{"compound": "PtCu", "space_group": "P3m1", "method": "DFT-PBE", "formation energy [eV atom⁻¹]": -0.10}
{"compound": "MoW₂NbS₈", "space_group": "P3m1, #156", "system": "(0001) plane strained biaxially by -1%", "method": "PBE+D3(BJ)", "mean atomic volume [Å3/atom]": 17.3}
{"compound": "TlI", "system": "sheet, +1% biaxial strain in its plane", "method": "WC", "hole eff. mass (directional harmonic avg.) [m_e]": 0.363}
{"compound": "Zr₃Se₄S₂", "system": "2D sheet", "method": "HSE06@PBE", "calculated band gap E_g [eV]": 1.46}
{"compound": "wurtzite GaP", "space_group": "P6₃mc, #186", "method": "DFT-r2SCAN", "mean atomic volume [Å3/atom]": 20.6, "experimental value": "GaP (F-43m): volume = 20.24 Å³/atom (diffraction)"}
{"compound": "Ni₉Fe₂Mn", "space_group": "P3̄m1, #164", "system": "+1.5% strain applied along the [11̄00] axis", "method": "DFT-PBEsol", "lattice parameter a [angstrom]": 4.992, "c-axis lattice parameter [angstrom]": 6.039, "volumetric mass density [g cm⁻³]": 8.944, "average distance from each atom to its closest neighbor [angstrom]": 2.454, "shortest bond length from Fe to its first coordination sphere [angstrom]": 2.459, "distance from Fe to its farthest first-shell neighbor [angstrom]": 2.497}
{"compound": "cubic perovskite SnSrO₃", "method": "DFT (LDA)", "Hill-averaged shear modulus G_H [GPa]": 101.1, "VRH Young's modulus [GPa]": 253.9, "stiffness matrix element C11 [GPa]": 334.9, "stiffness matrix element C12 [GPa]": 92.09, "stiffness matrix element C44 [GPa]": 89.44}
{"compound": "B2 TiCo", "method": "DFT-PBE", "DOS within ~0.2 eV of E_F [states/eV per atom]": 0.893, "avg. Fermi velocity v_F [10⁵ m/s]": 3.462, "degree of spin polarisation around E_F [%]": 43.15, "largest single-site spin moment (m_max) [μ_B]": 0.942}
{"compound": "La₂C₃", "space_group": "I4̄3d, #220", "system": "-1.5% strain applied along the [111] axis", "method": "DFT-PBE", "remark": "doubtful: the cells may differ in a second way, such as a distortion that only some of them made, so their differences needn't come from the stated change", "DOS within ~0.4 eV of E_F [states/eV per atom]": 0.597, "elastic strain energy [meV per atom]": -1.146, "σ_uniaxial (tensile > 0) [GPa]": -0.685}
{"compound": "SnBaSO₆", "space_group": "F4̄3m, #216", "method": "DFT-PBE", "formation energy [eV atom⁻¹]": -1.16}
{"compound": "GaIn2BP4", "space_group": "Pm", "system": "+1.5% shear strain between [010] and [001]", "method": "HSE06@PBE", "calculated band gap E_g [eV]": 0.81}
{"compound": "AlGa₂Sc₃N₆", "space_group": "Cm, #8", "system": "under an applied pressure of 8 GPa", "method": "r2SCAN+D3(BJ)", "conduction-band effective mass [m_e]": 0.73}
{"compound": "CsYZn8", "space_group": "C2/m", "method": "DFT-PBE", "DOS within ~0.2 eV of E_F [states/eV per atom]": 0.410}
{"compound": "VCl₃", "system": "2D sheet", "method": "DFT (LDA)", "remark": "not the ground state", "magnetic moment per atom [μ_B/atom]": 0.00}
{"compound": "6H-Ta₂Ba₄O₉", "space_group": "P6₃/m, #176", "system": "(0001) plane strained biaxially by -2.4%", "method": "DFT-PBEsol", "mean atomic volume [Å3/atom]": 17.0, "experimental value": "unstrained Ta2Ba4O9 (P63/m): volume = 17.83 Å³/atom (diffraction)"}
{"compound": "Ta₂Si", "space_group": "I4/mcm, #140", "system": "(100) plane strained biaxially by +3%", "method": "PET-OMat-S (machine-learned potential)", "elastic strain energy [meV per atom]": 28.66, "mean biaxial stress (tension positive) [GPa]": 9.320}